DFT results

TiSnPb$_2$O$_6$ (P4mm), biaxially strained by -3% in the (001) plane
functional: PET-OMat-S (machine-learned potential)
atomic volume: 14.7 A^3/atom

HgCd$_4$S$_5$ (P3m1)
functional: Stillinger-Weber (force field)
atomic volume: 24.9 A^3/atom

RbCdBr3 (P63mc)
functional: r2SCAN meta-GGA
atomic volume: 33.9 A^3/atom

TiTaN$_2$ (P$\bar{6}$), biaxially strained by +1.5% in the (0001) plane
functional: MACE-MPA-0 (machine-learned potential)
atomic volume: 11.0 A^3/atom

NaCl-type zirconium monoboride
functional: DFT-LDA
atomic volume: 14.1 A^3/atom

GaLiLa$_4$O$_8$ (C2/m)
functional: SevenNet-0+D3(BJ) (machine-learned potential)
atomic volume: 13.4 A^3/atom

Ni$_7$FeMn$_6$ (P4/mmm), biaxially strained by -1.5% in the (001) plane
functional: SevenNet-0 (machine-learned potential)
remark: doubtful: it relaxed to a cell whose proportions differ from the given one's by over 8%
atomic volume: 12.1 A^3/atom

cubic strontium titanium trioxide (Pm$\bar{3}$m), biaxially strained by -1.6% in the (001) plane
functional: PET-OMAD-S (machine-learned potential)
atomic volume: 11.5 A^3/atom
observed: unstrained SrTiO3 (Pm-3m): volume = 11.85 Å³/atom (diffraction)

GaBAs$_2$ (R3m)
functional: MACE-MPA-0 (machine-learned potential)
atomic volume: 18.8 A^3/atom

Al$_2$Pd$_2$Sm (I4/mmm)
functional: SevenNet-0 (machine-learned potential)
remark: doubtful: it relaxed to a cell whose proportions differ from the given one's by over 8%
atomic volume: 19.3 A^3/atom

WC-type vanadium(III) nitride (P$\bar{6}$m2), uniaxial [1$\bar{1}$00] strain of +1%
functional: GFN1-xTB (tight binding)
atomic volume: 7.9 A^3/atom
observed: unstrained VN (Fm-3m): volume = 8.82 Å³/atom (293 K, diffraction)

thiospinel cobalt(II,III) sulfide
functional: GGA-PBE
atomic volume: 14.3 A^3/atom
observed: volume = 14.84 Å³/atom (diffraction)

AgPO3 (R3m)
functional: SevenNet-l3i5 (machine-learned potential)
atomic volume: 14.7 A^3/atom
observed: AgPO3 (P21/c): volume = 13.24 Å³/atom (293 K, diffraction)

Ca$_5$OS$_4$ (I4/mmm)
functional: GGA-PBEsol
atomic volume: 20.9 A^3/atom

Ba5Ni4NO13 (Pm)
functional: PBE+U
atomic volume: 14.7 A^3/atom

C (Fd-3m), -1% biaxial strain in the (111) plane
functional: GGA-PBEsol
atomic volume: 5.5 A^3/atom
observed: unstrained C (Fd-3m): volume = 5.67 Å³/atom (313 K, diffraction)

CuGaCd (Pmmm)
functional: DFT-LDA
atomic volume: 17.3 A^3/atom

stannous sulfide (Pnma), uniaxial [001] strain of +2%
functional: GGA-PBEsol
atomic volume: 23.6 A^3/atom
observed: unstrained SnS (Pnma): volume = 24.31 Å³/atom (diffraction)

tetragonal CaTiO3 (I4/mcm), -1.2% biaxial strain in the (001) plane
functional: r2SCAN meta-GGA
atomic volume: 11.1 A^3/atom
observed: unstrained CaTiO3 (I4/mcm): volume = 11.76 Å³/atom (298 K, diffraction)

SnSi$_{11}$ (P$\bar{4}$m2)
functional: r2SCAN meta-GGA
atomic volume: 21.2 A^3/atom

FeRuSc$_2$O$_6$ (C2/m)
functional: GGA-PBEsol
remark: doubtful
atomic volume: 11.3 A^3/atom

Ti5Pt5Ge3Si2 (R3m), +2.4% biaxial strain in the (0001) plane
functional: GGA-PBEsol
atomic volume: 17.5 A^3/atom

gallium mononitride (P6$_3$/mmc), initialized in the NiAs-type phase
functional: GFN1-xTB (tight binding)
atomic volume: 11.3 A^3/atom
observed: GaN (P63mc): volume = 11.52 Å³/atom (diffraction)

FeNiTe2 (P-3m1), -2.4% biaxial strain in the (11-20) plane
functional: SevenNet-0 (machine-learned potential)
atomic volume: 17.8 A^3/atom

In$_4$PAs$_3$ (Pmm2), biaxially strained by +2.4% in the (001) plane
functional: GGA-PBE
atomic volume: 29.3 A^3/atom

gallium monosulfide (R$\bar{3}$m), biaxially strained by -2.4% in the (0001) plane
functional: DFT-LDA
atomic volume: 19.9 A^3/atom
observed: unstrained GaS (P63/mmc): volume = 21.57 Å³/atom (diffraction)

Al$_2$In$_4$N$_4$AsP (Cm)
functional: r2SCAN meta-GGA
atomic volume: 17.2 A^3/atom

cuprite-type disilver oxide, at 2 GPa
functional: MACE-MPA-0 (machine-learned potential)
atomic volume: 18.3 A^3/atom
observed: Ag2O (Pn-3m) at ambient pressure: volume = 17.50 Å³/atom (diffraction)

FeNi (R$\bar{3}$m), biaxially strained by +0.5% in the (0001) plane
functional: GGA-PBEsol
atomic volume: 10.9 A^3/atom
observed: unstrained FeNi (P4/mmm): volume = 11.49 Å³/atom (diffraction)

AlTlSb$_2$ (P$\bar{4}$m2)
functional: GGA-PBE
atomic volume: 34.6 A^3/atom

ZrSSe (C2)
functional: GGA-PBEsol
atomic volume: 23.9 A^3/atom

columbium
functional: BLYP
atomic volume: 18.9 A^3/atom
observed: volume = 17.98 Å³/atom (diffraction)